Task: estimate the MACE-MPA-0 (machine-learned potential) result for tetragonal ordered Cs₀.₅Rb₁.₅PdH₄ (space group P4̄).
Answer: formation energy per atom -0.35 eV/atom

Task: estimate the DFT (r2SCAN) result for tetragonal Tl₂HSCl (space group P4mm) (remark: doubtful: two programs disagree under PBEsol).
Answer: isotropically averaged refractive index n(λ → ∞) 2.325

Q: What does DFT-PBEsol give for tetragonal Hf₂NbZn (space group P4/mmm)?
A: The density of states N(E) averaged over approximately E_F ± 0.2 eV is 1.067 states/eV per atom, the mean carrier speed at the Fermi energy is 3.548 10⁵ m/s, the orientationally averaged unscreened plasma frequency is 5.246 eV, the intraband plasma frequency ω_p (E ∥ ab) is 5.761 eV, the ρ × λ (directional average) is 8.226 10⁻¹⁶ Ω m² and the resistivity–mean free path product in the basal plane is 6.888 10⁻¹⁶ Ω m².

Task: estimate the hybrid DFT (HSE06) result for trigonal Ag₂Ga₃ (space group P3̄m1) (remark: without LO-TO splitting).
Answer: highest optical phonon frequency at Γ 162 cm-1

Task: estimate the DFT-PBEsol result for monoclinic Ga₃BAsSb₂P (space group Pm).
Answer: volume per atom 21.9 Å3/atom

When unstrained MnAlGe (P4/nmm) is measured, the volume is 15.15 Å³/atom (diffraction).
Q: What does MACE-MPA-0 (machine-learned potential) give for Cu2Sb-type MnAlGe (space group P4/nmm) (under biaxial strain of +1% in the (110) plane)?
A: The volume per atom is 14.9 Å3/atom.

Task: estimate the DD-r2SCANH result for monoclinic BaSr₂Zn₃O₆ (space group C2).
Answer: calculated min. direct gap 5.013 eV

Task: estimate the WC result for LaRhTe (space group F-43m).
Answer: calculated min. direct gap 0.883 eV

Task: estimate the PET-MAD-S 1.6 (machine-learned potential) result for TaCu (space group Pmmn) (remark: doubtful: it relaxed to a cell whose proportions differ from the given one's by over 8%).
Answer: arithmetic mean of the Voigt and Reuss shear moduli 51.51 GPa, Young's modulus (Voigt–Reuss–Hill average) 140.1 GPa, ν (Hill average) 0.360, aggregate compressional wave velocity V_P 4.167 km/s, aggregate shear-wave velocity V_S 1.951 km/s and Debye temperature (elastic) 265.2 K

Task: estimate the DFT (LDA) result for trigonal Zr₅MoN₆ (space group P3̄m1) (remark: doubtful: it includes the strain energy of another functional's geometry).
Answer: formation energy per atom -1.89 eV/atom

Task: estimate the hybrid DFT (HSE06) result for rhombohedral ScLiGa₂ (space group R3̄m).
Answer: calculated band gap E_g 0.00 eV

Task: estimate the PBEsol+DMFT result for triclinic ZnTiO₃ (space group P1̄).
Answer: largest persistent d-electron local moment in the paramagnet 0.027 μ_B and instantaneous d-shell moment (maximum over sites) 1.194 μ_B

Q: What does DFT (r2SCAN) give for NiAs-type BaO (space group P63/mmc) (-1% biaxial strain in the (11-20) plane)?
A: The strain-induced change in total energy is 1.708 meV/atom and the average of the two in-plane principal stresses (tension taken as positive) is -1.330 GPa.

Q: What does DFT (r2SCAN) give for tetragonal OsCuAl (space group P4/nmm)?
A: The density of states N(E) averaged over approximately E_F ± 0.2 eV is 0.480 states/eV per atom.

Task: estimate the DFT-PBEsol result for cubic YCu₂Sn (space group Fm3̄m).
Answer: volume per atom 17.4 Å3/atom

Task: estimate the DFT (r2SCAN) result for CaZnOS (space group P63mc) (+1.5% uniaxial strain along [11-20], other dimensions held).
Answer: softest optical mode frequency at q = 0 (negative if unstable) 66.45 cm-1, mean clamped-ion dielectric constant 4.432 and isotropically averaged refractive index n(λ → ∞) 2.105

Task: estimate the DFT (r2SCAN) result for K2Li2TiS4 (space group C222).
Answer: formation energy per atom -1.60 eV/atom

Q: What does Stillinger-Weber (force field) give for CdHgSeTe (space group R3m) (+1% biaxial strain in the (0001) plane)?
A: The softest optical mode frequency at q = 0 (negative if unstable) is 32.93 cm-1.

Task: estimate the hybrid DFT (HSE06) result for rhombohedral ordered Cd₀.₂₅Zn₀.₇₅Se₀.₇₅Te₀.₂₅ (space group R3m).
Answer: calculated band gap E_g 1.89 eV

Task: estimate the rVV10 result for rhombohedral CSbO₃ (space group R3̄m) (in the unit cell of CBiO₃).
Answer: softest optical mode frequency at q = 0 (negative if unstable) -140.9 cm-1

Q: What does hybrid DFT (HSE06) give for Hf2S (space group P63/mmc) (-1.2% uniaxial strain along [11-20])?
A: The strain-induced change in total energy is 1.737 meV/atom and the stress along the uniaxial loading direction (positive for tension) is -2.384 GPa.

Task: estimate the DFT (r2SCAN) result for tetragonal Al₃AsSb₂ (space group I4̄m2).
Answer: calculated min. direct gap 1.305 eV

Q: What does DFT (LDA) give for cubic TiMnRhGe (space group F4̄3m) (under biaxial strain of +0.8% in the (001) plane)?
A: The volume per atom is 12.7 Å3/atom.

Measurements on TiGe2 (Fddd) find a volume of 15.97 Å³/atom (diffraction).
Task: estimate the HSEsol result for TiGe2 (space group I4/mmm).
Answer: volume per atom 15.5 Å3/atom